First-principles data

r²SCAN predicts that L12 Pt3Ag (Pm-3m, no. 221) has a formation energy of 0.00 eV per atom.
r²SCAN gives LaPtAl (I41md) a formation energy of -1.05 eV per atom.
GGA-PBE predicts that α-NaHg has a formation energy of -0.26 eV per atom. Measurements on it find a formation enthalpy of -47.3 kJ/mol (powder, 291 K, calorimetry).
r²SCAN gives Zr2NiAs (P2_1/m, no. 11) a formation energy of -0.93 eV per atom.
r2SCAN+rVV10 gives Pb5O4S (P2_1/m, no. 11) a formation energy of -1.12 eV per atom.
r²SCAN gives Ca3LaCu (Cmcm) a formation energy of -0.05 eV per atom.
r²SCAN predicts that silver orthosilicate (P4_2/n, no. 86) has a formation energy of -1.11 eV per atom.
HSE gives RbCuC2 (P4/mmm, no. 123) a formation energy of 0.27 eV per atom.
HSEsol predicts that BaCuSb (P6_3/mmc, no. 194) has a formation energy of -0.87 eV per atom.
r2SCAN+D4 predicts that TeSCl8 (Fmm2, no. 42) has a formation energy of -0.56 eV per atom.
r2SCAN+rVV10 gives KTlAu2Se4 (P4/m) a formation energy of -0.46 eV per atom.
GGA-PBE gives sodium perchlorate (Cmcm, no. 63) a formation energy of -0.56 eV per atom. Measurements on it find a formation enthalpy of -383.3 kJ/mol (298.15 K, evaluated thermochemical table).
r2SCAN+rVV10 predicts that Ba2TeCl3 (P-1) has a formation energy of -2.56 eV per atom.
r2SCAN+rVV10 gives KGeP (P6_3mc, no. 186) a formation energy of -0.39 eV per atom.
r2SCAN+D4 gives lutetium oxide bromide (P4/nmm, no. 129) a formation energy of -3.17 eV per atom.
r²SCAN predicts that IrAlSi (C2/m, no. 12) has a formation energy of -0.51 eV per atom.